Computed values

Formula; Space group; Case; Functional; Remark; Result; measured
Na2CO3; C2/m; -; PBE; -; "lowest zone-center optical phonon frequency (negative if imaginary) -81.78 cm^-1; mean clamped-ion dielectric constant 2.325; zero-frequency electronic refractive index (directional average) 1.525"; refractive index = 1.535 (powder)
Ir2WTiO8; Pm; -; CHGNet 0.3.0 (machine-learned potential); -; lowest zone-center optical phonon frequency (negative if imaginary) -106.9 cm^-1; -
Sb2Se2Te; R-3m; +2% biaxial strain in the (0001) plane, other dimensions held; PBE+D3(BJ); -; lowest zone-center optical phonon frequency (negative if imaginary) 54.76 cm^-1; -
rutile TiO2; P42/mnm; -; SevenNet-l3i5 (machine-learned potential); -; lowest zone-center optical phonon frequency (negative if imaginary) -135.0 cm^-1; -
ferroelectric LiNbO3; R3c; -; r2SCAN; -; "lowest zone-center optical phonon frequency (negative if imaginary) 156.2 cm^-1; mean clamped-ion dielectric constant 4.902; zero-frequency electronic refractive index (directional average) 2.214; birefringence n∥ − n⊥ relative to the optic axis -0.057"; electronic permittivity = 4.5 (single crystal, at 1060 nm, square of refractive index at 1.06 um), refractive index = 2.3 (at 515 nm), size of the birefringence = 0.09 (single crystal, at 589 nm)
Sn4Se5S3; Cm; +1.5% uniaxial strain parallel to [001]; PBE+D3(BJ); -; lowest zone-center optical phonon frequency (negative if imaginary) 58.69 cm^-1; -
Pb2SnSe3; P-3m1; at 3 GPa; PBE; -; lowest zone-center optical phonon frequency (negative if imaginary) 41.97 cm^-1; -
MgCdNF; P3m1; at 1.5 GPa; PBEsol; -; lowest zone-center optical phonon frequency (negative if imaginary) 65.12 cm^-1; -
Sn2InN; P6_3/mmc; -; LDA; -; lowest zone-center optical phonon frequency (negative if imaginary) -46.48 cm^-1; -
Ga2InAl2N5; R3m; -; MACE-MPA-0+D3(BJ) (machine-learned potential); -; lowest zone-center optical phonon frequency (negative if imaginary) 89.73 cm^-1; -
GaAlNP; P3m1; (10-10)-plane biaxial strain: -2%; PBEsol; -; lowest zone-center optical phonon frequency (negative if imaginary) 104.9 cm^-1; -
BaTaAsO2; P4/mmm; -; PBEsol; -; lowest zone-center optical phonon frequency (negative if imaginary) -199.8 cm^-1; -
InGaSe2; P63mc; -; PBE+D3; -; lowest zone-center optical phonon frequency (negative if imaginary) -61.26 cm^-1; -
L12 Pd3Sn; Pm-3m; -; PBE; -; lowest zone-center optical phonon frequency (negative if imaginary) 103.8 cm^-1; -
SnCdSSe; -; freestanding sheet; LDA; -; lowest zone-center optical phonon frequency (negative if imaginary) 59.39 cm^-1; -
tetragonal PbTiO3; P4mm; -; PBEsol; -; "lowest zone-center optical phonon frequency (negative if imaginary) 89.32 cm^-1; mean clamped-ion dielectric constant 7.189; zero-frequency electronic refractive index (directional average) 2.681; birefringence n∥ − n⊥ relative to the optic axis -0.109"; electronic permittivity = 6.25, refractive index = 2.75 (tetragonal, at 589 nm)
anduoite (RuAs2); -; +0.5% uniaxial strain parallel to [010]; WC; -; lowest zone-center optical phonon frequency (negative if imaginary) 128.1 cm^-1; -
Ag3In; Pm-3m; at the lattice parameters of Mg3In; PET-MAD-S 1.6 (machine-learned potential); -; lowest zone-center optical phonon frequency (negative if imaginary) 50.68 cm^-1; -
Ba2TiMnO6; Fm-3m; -; SevenNet-l3i5 (machine-learned potential); not the ground state; lowest zone-center optical phonon frequency (negative if imaginary) -123.1 cm^-1; -
L10 AuAg; -; (100)-plane biaxial strain: +0.5%; EAM (force field); -; lowest zone-center optical phonon frequency (negative if imaginary) 95.88 cm^-1; -
cubic GaP; -; +1% uniaxial strain parallel to [110]; GFN1-xTB (tight binding); -; lowest zone-center optical phonon frequency (negative if imaginary) 294.4 cm^-1; -
cubic antiperovskite Ba3NSb; Pm-3m; -; r2SCAN; -; lowest zone-center optical phonon frequency (negative if imaginary) -156.1 cm^-1; -
Sr2CaRu3O9; Cmmm; -; SevenNet-0 (machine-learned potential); -; lowest zone-center optical phonon frequency (negative if imaginary) -167.1 cm^-1; -
2H-SnS2; P-3m1; (0001)-plane biaxial strain: +1%; PBE+D3(BJ); -; "lowest zone-center optical phonon frequency (negative if imaginary) 196.0 cm^-1; mean clamped-ion dielectric constant 8.233"; unstrained SnS2 (P-3m1): electronic permittivity = 7.6 (in the basal plane)
Ge; -; freestanding sheet; GFN1-xTB (tight binding); -; lowest zone-center optical phonon frequency (negative if imaginary) -85.67 cm^-1; -
TiMoN2; P-6m2; -; PBEsol; -; lowest zone-center optical phonon frequency (negative if imaginary) 156.8 cm^-1; -
nitratine (NaNO3); -; at 2 GPa; PET-OMat-S (machine-learned potential); -; lowest zone-center optical phonon frequency (negative if imaginary) 75.69 cm^-1; -
InAlPAs; R3m; -; PET-MAD-S 1.6+D3(BJ) (machine-learned potential); -; lowest zone-center optical phonon frequency (negative if imaginary) 71.50 cm^-1; -
CdZnSeTe; P3m1; (0001)-plane biaxial strain: +0.5%; PET-OMat-S (machine-learned potential); -; lowest zone-center optical phonon frequency (negative if imaginary) 35.40 cm^-1; -
Si8C7Ge; Pm; -; PET-OMAD-S (machine-learned potential); -; lowest zone-center optical phonon frequency (negative if imaginary) 122.9 cm^-1; -
MoP; P-6m2; uniaxially strained by -2.4% along [0001], zero transverse strain; PBEsol; -; lowest zone-center optical phonon frequency (negative if imaginary) 430.3 cm^-1; -
ScYOsMg; F-43m; -; PET-MAD-S 1.6 (machine-learned potential); -; lowest zone-center optical phonon frequency (negative if imaginary) 110.3 cm^-1; -